Calculated properties

We ran GW (G0W0 from r2SCAN) on a lead dopant on a tin site (Pb_Sn) in Ca2SnO4 (calcium tin oxide) (No. 74) (on 1 of 4 sublattice sites) and found that its calculated widest DOS gap near the Fermi level EF is 3.393 eV and its calculated highest occupied to lowest unoccupied eigenvalue gap is 3.393 eV. In the lab, undoped Ca2SnO4 (Pbam) shows a band gap of 5.05 eV.

When a molybdenum dopant on a tungsten site (Mo_W) in HfW2O8 (hafnium tungsten oxide) (No. 164) (on 1 of 6 sublattice sites) is calculated with r2SCAN+D3(BJ)-ATM, the calculated widest DOS gap near the Fermi level EF is 4.111 eV and the calculated highest occupied to lowest unoccupied eigenvalue gap is 4.111 eV.

When a neutral sodium monovacancy (V_Na) (site 2 of 3) in Na5NpO6 (sodium neptunium oxide) (No. 12) (periodic cell with 36 atoms) is calculated with HSE03 (remark: doubtful: the k-mesh, or the interpolation on it, may be too coarse), the calculated widest DOS gap near the Fermi level EF is 2.447 eV and the calculated highest occupied to lowest unoccupied eigenvalue gap is 0.000 eV.

We ran LDA on ST12 Ge and found that its calculated widest DOS gap near the Fermi level EF is 0.349 eV and its calculated highest occupied to lowest unoccupied eigenvalue gap is 0.349 eV.

We ran PBEsol on a silicon dopant on a phosphorus site (Si_P) in Al5As5GaP (No. 25) (on 1 of 4 sublattice sites) and found that its calculated widest DOS gap near the Fermi level EF is 1.040 eV and its calculated highest occupied to lowest unoccupied eigenvalue gap is 0.000 eV.

We ran DD-r2SCANH on SrMg2Bi2 intermetallic (No. 2) and found that its calculated widest DOS gap near the Fermi level EF is 0.742 eV and its calculated highest occupied to lowest unoccupied eigenvalue gap is 0.742 eV.

When Mg6NO14W3 (No. 1) (far configuration) is calculated with PBE0, the calculated widest DOS gap near the Fermi level EF is 3.572 eV, the calculated highest occupied to lowest unoccupied eigenvalue gap is 3.572 eV, the net magnetic moment of the simulation cell (spin only) is 2 μ_B and the maximum atom-resolved spin moment is 0.683 μ_B.

When Pb substituting for Al (6-fold site) in MgGaAlO4 (Cm) (1 in 8) is calculated with r2SCAN, the calculated widest DOS gap near the Fermi level EF is 1.921 eV and the calculated highest occupied to lowest unoccupied eigenvalue gap is 0.278 eV.

When a neutral O vacancy (site 3 of 7) in Rb2Ti6O13 (C2/m) (42-atom cell) is calculated with r2SCAN+D3(BJ), the calculated widest DOS gap near the Fermi level EF is 2.506 eV and the calculated highest occupied to lowest unoccupied eigenvalue gap is 0.050 eV.

When a neutral carbon monovacancy (V_C) (site 2 of 2) in C4Ge3Si7 (No. 146) (periodic cell with 42 atoms) is calculated with HSE06, the calculated widest DOS gap near the Fermi level EF is 0.726 eV and the calculated highest occupied to lowest unoccupied eigenvalue gap is 0.000 eV.

When a magnesium dopant on a beryllium site (Mg_Be) (site 2 of 2) in BeP2 (beryllium phosphide) (No. 15) (on 1 of 8 sublattice sites) is calculated with HSE06, the calculated widest DOS gap near the Fermi level EF is 1.428 eV and the calculated highest occupied to lowest unoccupied eigenvalue gap is 1.428 eV.

We ran HSE06 on an indium dopant on a thallium site (In_Tl) in Ba2TlNbO6 (barium thallium niobium oxide) (No. 87) (on 1 of 4 sublattice sites) and found that its calculated widest DOS gap near the Fermi level EF is 3.684 eV and its calculated highest occupied to lowest unoccupied eigenvalue gap is 3.684 eV.

We ran HSE06 on a tantalum dopant on a molybdenum site (Ta_Mo) (site 3 of 3) in a sheet of W2Mo3Se10 (tungsten molybdenum selenide) (doped with 16.7% tantalum) and found that its calculated widest DOS gap near the Fermi level EF is 1.876 eV and its calculated highest occupied to lowest unoccupied eigenvalue gap is 0.000 eV.

We ran HSE06 on Cd6SeTe5 (No. 156) and found that its calculated widest DOS gap near the Fermi level EF is 1.273 eV and its calculated highest occupied to lowest unoccupied eigenvalue gap is 1.273 eV.

When In5Al3As8 (indium aluminum arsenide) (No. 160) is calculated with PBE0-1/3, the calculated widest DOS gap near the Fermi level EF is 2.254 eV and the calculated highest occupied to lowest unoccupied eigenvalue gap is 2.254 eV.

When a calcium dopant on a silver site (Ca_Ag) in AgAlS2 (silver aluminum sulfide) (No. 156) (doped with 25% calcium) is calculated with MN15-L, the calculated widest DOS gap near the Fermi level EF is 2.509 eV and the calculated highest occupied to lowest unoccupied eigenvalue gap is 0.000 eV. Experiment gives undoped AgAlS2 (I-42d) a band gap of 3.13 eV (single crystal, room-temperature gap).

We ran HSE06 on a neutral zinc-on-magnesium antisite (Zn_Mg) (site 1 of 3) in Mg5ZnO6 (magnesium zinc oxide) (No. 123) (periodic cell with 48 atoms) and found that its calculated widest DOS gap near the Fermi level EF is 4.618 eV and its calculated highest occupied to lowest unoccupied eigenvalue gap is 4.618 eV.

When an arsenic dopant on a selenium site (As_Se) in MgPb2S2Se (No. 139) (on 1 of 5 sublattice sites) is calculated with HSE06 (remark: doubtful: the cells may be in different spin or electronic states, so their differences needn't come from the stated change), the calculated widest DOS gap near the Fermi level EF is 1.389 eV.

We ran M06-SX on InGaZnO4 (indium gallium zinc oxide) (No. 160) and found that its calculated widest DOS gap near the Fermi level EF is 3.355 eV and its calculated highest occupied to lowest unoccupied eigenvalue gap is 3.355 eV. As measured, InGaZnO4 (R-3m) has a band gap of 3.5 eV (single crystal).

We ran HISS on 2H epsilon-GaSe and found that its calculated widest DOS gap near the Fermi level EF is 2.225 eV and its calculated highest occupied to lowest unoccupied eigenvalue gap is 2.225 eV. As measured, it has a band gap of 2.03 eV (300 K, quoted from Bube 1960).

When InAlO3 (indium aluminum oxide) (No. 146) is calculated with PBEsol, the calculated widest DOS gap near the Fermi level EF is 2.650 eV and the calculated highest occupied to lowest unoccupied eigenvalue gap is 2.650 eV.

We ran r2SCAN+rVV10 on a chromium dopant on a tantalum site (Cr_Ta) in baddeleyite-type NOTa (on 1 of 8 sublattice sites) (remark: doubtful) and found that its calculated widest DOS gap near the Fermi level EF is 1.126 eV. As measured, undoped NOTa (P21/c) has a band gap of 2.5 eV (approximate value).

When S substituting for As (site 2 of 5) in Ga4Al2As5Sb (P1) (1 in 10) is calculated with TASK, the calculated widest DOS gap near the Fermi level EF is 1.285 eV and the calculated highest occupied to lowest unoccupied eigenvalue gap is 0.000 eV.

We ran r2SCAN on a neutral fluorine monovacancy (V_F) in CsNaPbF6 (cesium sodium lead fluoride) (No. 149) (periodic cell with 27 atoms) (remark: doubtful) and found that its calculated widest DOS gap near the Fermi level EF is 2.749 eV.